DFT-PBEsol gives Ca2SrTi3O9 in Amm2 a lattice constant a of 3.851 Å, a b-axis length of 16.39 Å, a lattice constant c of 5.494 Å, a ρ of 4.360 g/cm3, an average nearest-neighbor distance of 2.000 Å and a minimum first-shell distance around Ca of 2.431 Å.
DFT-HSE06 gives a sheet of ordered PbS0.5Se0.5 (biaxial strain ε_∥ = +0.5%) (remark: doubtful) a conduction band minimum below the vacuum level of 2.77 eV.
DFT-r2SCAN gives LaBiFe2O6 in P4/mmm (remark: doubtful: it includes the strain energy of another functional's geometry) a ΔE_f of -1.96 eV per atom.
DFT-PBEsol gives BaSrTi2O6 (BST 50/50) in P4/mmm (at the lattice parameters of BaSrHf2O6) (remark: doubtful) a m_h* (harmonic average over directions) of 1.274 m_e.
DFT-PBEsol gives Ir2PtNiSi4 in Pm a volume of 13.9 A^3/atom.
DFT-PBEsol predicts that LaCrO2S in P4/mmm (at the lattice parameters of LaTiO2S) has an electronic density of states near the Fermi level (within about 0.2 eV) of 0.499 states/eV per atom, a spin polarization near the Fermi level of 90.38 % and a largest local spin magnetic moment μ_spin of 2.670 μ_B.
DFT (LDA) gives CdGeS3 in R3m an electronic density of states near the Fermi level (within about 0.2 eV) of 0.435 states/eV per atom.
optB88-vdW gives PdNiAs in P-62m (+3.6% uniaxial strain along [11-20]) an electronic density of states near the Fermi level (within about 0.2 eV) of 0.677 states/eV per atom, a strain energy E_s of 4.394 meV atom⁻¹ and a tension-positive uniaxial stress of 2.691 GPa.
GW (G₀W₀@PBE) gives cristobalite-type boron orthophosphate a computed energy band gap of 10.33 eV.
PBE+D3(BJ) predicts that W3MoSe3Te5 in Pm has a ΔE_f of -0.26 eV per atom.
DFT-r2SCAN gives ordered Sn0.5Si0.5C in P63mc a volume of 13.2 A^3/atom.
PBE0@PBE predicts that Ca2WMoO8 in C2 (-3.6% uniaxial strain along [010]) has a computed direct gap E_g,dir of 5.824 eV.
PET-MAD-S 1.6+D3(BJ) (machine-learned potential) predicts that tetragonal barium dioxide has a volume of 16.3 A^3/atom. Experimentally, it has a volume of 16.33 Å³/atom (diffraction).
MACE-MPA-0+D3(BJ) (machine-learned potential) gives ordered AlSb0.25P0.75 in P-43m (uniaxial [001] strain of +2%, laterally clamped) a strain energy E_s of 3.373 meV atom⁻¹ and a tension-positive uniaxial stress of 2.459 GPa.
DFT (LDA) predicts that TiSO5 in Pnma (+1.5% [100]/[001] shear strain) (remark: doubtful) has a m_h* (harmonic average over directions) of 1.533 m_e.
DFT-PBE gives SrPbHfTiO6 in Pmmm a ρ of 7.710 g/cm3, an average nearest-neighbor distance of 2.162 Å, a lattice constant a of 4.075 Å, a b-axis length of 5.697 Å, a lattice constant c of 5.726 Å and an average of the 12 shortest interatomic distances from the Pb site of 2.877 Å.
optB88-vdW gives Zn2SnSiO6 in R3 (+3% biaxial strain in (0001), no Poisson relaxation) a computed energy band gap of 1.70 eV.
DFT-PBEsol gives CuAl4 in Ccce (pressurized to 7.5 GPa) an electronic density of states near the Fermi level (within about 0.2 eV) of 0.310 states/eV per atom.
GFN1-xTB (tight binding) predicts that a sheet of W3S4Se2 has a computed energy band gap of 2.13 eV.
DFT-r2SCAN predicts that B1 columbium carbide has a bulk modulus B of 311 GPa. In the lab, NbC (Fm-3m) shows a bulk modulus of 300 GPa (ultrasonic).
MACE-MPA-0 (machine-learned potential) gives Cu3Al5 in Pm (-1% uniaxial strain along [100]) a volume of 14.3 A^3/atom.
PBE+D3(BJ) predicts that SbTaBi2F2 in P-6m2 has a ρ of 10.36 g/cm3, an average nearest-neighbor distance of 2.797 Å, a lattice constant a of 3.229 Å, a lattice constant c of 13.47 Å and an average of the 3 shortest interatomic distances from the F site of 2.526 Å.
DFT-PBE predicts that GeSi2 in Cm (remark: doubtful: it includes the strain energy of another functional's geometry) has a ΔE_f of 0.03 eV per atom.
CHGNet 0.3.0 (machine-learned potential) predicts that Cd3BiNAs2 in P-6m2 (at 3 GPa) has a volume of 25.7 A^3/atom.
DFT-PBEsol gives M-type lutetium orthotantalate in C2/c (remark: doubtful: it includes the strain energy of another functional's geometry) a relative energy vs. the Pc polymorph of -31.80 meV atom⁻¹.
PET-MAD-S 1.6 (machine-learned potential) predicts that KTlTe in Pnma has a G_VRH of 4.42 GPa, an E_Hill of 11.39 GPa, an isotropic Poisson ratio (VRH) of 0.290, an isotropic aggregate V_P of 1.660 km s⁻¹, a transverse wave speed c_T in a polycrystalline solid of 0.903 km s⁻¹ and a Debye temperature Θ_D from the average sound velocity of 89.26 K.
GW (G₀W₀@LDA) predicts that wurtzite carborundum (under biaxial strain of -0.75% in the (0001) plane) has a computed direct gap E_g,dir of 5.127 eV. Experimentally, unstrained SiC (3C, F-43m) has a smallest direct gap of 6.0 eV (298 K).
PET-OMat-S (machine-learned potential) predicts that NaVO2 in C2/m (+1.6% biaxial strain in the (100) plane) has a volume of 11.3 A^3/atom.
LAK gives W2TaSi6 in C2/m (remark: doubtful: it includes the strain energy of another functional's geometry) a ΔE_f of -0.23 eV per atom.
MACE-MPA-0 (machine-learned potential) gives Ba2OTe in P3m1 a volume of 40.4 A^3/atom. In the lab, Ba2OTe (P4/nmm) shows a volume of 31.49 Å³/atom (200 K, diffraction).
DFT-PBEsol gives ScSb in P63/mmc a ΔE_f of -0.73 eV per atom. As measured, ScSb (Fm-3m) has a formation enthalpy of -224 kJ/mol (298 K, direct synthesis calorimetry).
DFT-r2SCAN gives Al6N5P in Cm (under biaxial strain of -1% in the (001) plane) an electron effective mass m* of 0.28 m_e.